- Cl1 Cs1 I2 Sn1 (P4/mmm, #123): hybrid DFT (HSE06) calculated least direct gap 0.68 eV
- chalcopyrite CdSiAs₂: DFT (r2SCAN) volume 23.9 Å³/atom
- Al1 F6 Li1 Zn1 (P3̄1c, #163): DFT (PBE) magnetic moment 0.00 μB/atom
- Co1 Pt3 (P6₃/mmc, #194): DFT (PBE) volume 14.7 Å³/atom [measured: Co1 Pt3 (Pm-3m): volume = 14.06 Å³/atom (diffraction)]
- Ba1 O6 Sr1 W1 Zn1 (F4̄3m, #216): DFT (r2SCAN) volume 13.0 Å³/atom
- NbNiIr (Imm2): DFT (r2SCAN) density 13.36 g/cm³, energy above competing phases 110 meV/atom, cohesive energy 6.45 eV/atom, states at Fermi level 0.69 per eV per atom
- H2 K1 N2 (C2/m, #12), start: HSE06: GW (G0W0 from HSE06) calculated band gap 6.02 eV
- Mg1 O4 Ti2 (P4̄m2, #115): DFT (PBE) volume 11.0 Å³/atom
- MgB2N2 (R-3m): DFT (r2SCAN) density 3.40 g/cm³, energy above competing phases 409 meV/atom, cohesive energy 5.43 eV/atom
- GdFeO3-type LaVO₃: r2SCAN+U density 6.49 g/cm³, energy above competing phases -61 meV/atom
- Co1 Fe1 H6 Y1 (R3m, #160): DFT (r2SCAN) magnetic moment 0.00 μB/atom
- Bi1 Rh1 Tb1 (F4̄3m, #216): DFT (r2SCAN) bulk modulus 98 GPa
- NaFeS2 (I-42d): hybrid DFT (HSE06) calculated band gap 2.50 eV
- B4 Co2 Ta1 (P4̄m2, #115): DFT (r2SCAN) magnetic moment 0.00 μB/atom
- LiFeF4 (P-421m): r2SCAN+U largest atomic moment 4.02 μB, magnetisation 0.00 T, lead of parallel spins over the best other order -53 meV per magnetic atom
- A15 Nb3Os (Pm-3n): DFT (r2SCAN) bulk modulus 237 GPa